1. AlGaO₃ (#161): SevenNet-l3i5 (machine-learned potential) volume 9.4 Å³/atom
2. FeNiPt₂ (#47): PET-OMat-S (machine-learned potential) volume 13.2 Å³/atom
3. TiBr4 (P2/c): PBE+D3(BJ) volume 29.3 Å³/atom [experiment: TiBr4 (Pa-3): volume 35.67 Å³/atom (diffraction)]
4. CoFePd (#107): GGA-PBEsol volume 12.4 Å³/atom
5. Cd2Zn2SnGeO8 (Pmm2): GGA-PBEsol volume 12.3 Å³/atom
6. ordered Sn₀.₂₅Si₀.₇₅ (#156): PET-OMat-S (machine-learned potential) volume 23.9 Å³/atom
7. GeNi₂ (#194): revPBE volume 12.3 Å³/atom
8. K3NaAu8 (P3m1): PET-MAD-S 1.6 (machine-learned potential) volume 22.3 Å³/atom
9. AgCuIn4 (I422): GGA-PBEsol volume 20.4 Å³/atom
10. Al₃NiPt (#156): GGA-PBEsol volume 14.8 Å³/atom
11. O₆SnSr₂Zr (#87): rigid-ion Morse (force field) volume 13.7 Å³/atom
12. Hf₃S₂Se₂Te₂ (#12): PBE+D3(BJ) volume 25.5 Å³/atom
13. BiSbSe₃ (#12): PET-OMAD-S+D3(BJ) (machine-learned potential) volume 24.8 Å³/atom
14. BiRuY (#216): MACE-MPA-0 (machine-learned potential) volume 24.7 Å³/atom
15. epsilon-FeSi-type NiSi: GGA-PBE volume 11.6 Å³/atom [experiment: NiSi (Pnma): volume 12.15 Å³/atom (diffraction)]
16. Hf₃Se₈Sn (#164): optB88-vdW volume 26.3 Å³/atom